MnCaO3 (space group I4/mmm) by r²SCAN+U => calculated energy band gap 1.14 eV; vs experimental value: MnCaO3 (Pnma): optical gap = 1.55 eV (at room temperature, from the onset of optical conductivity)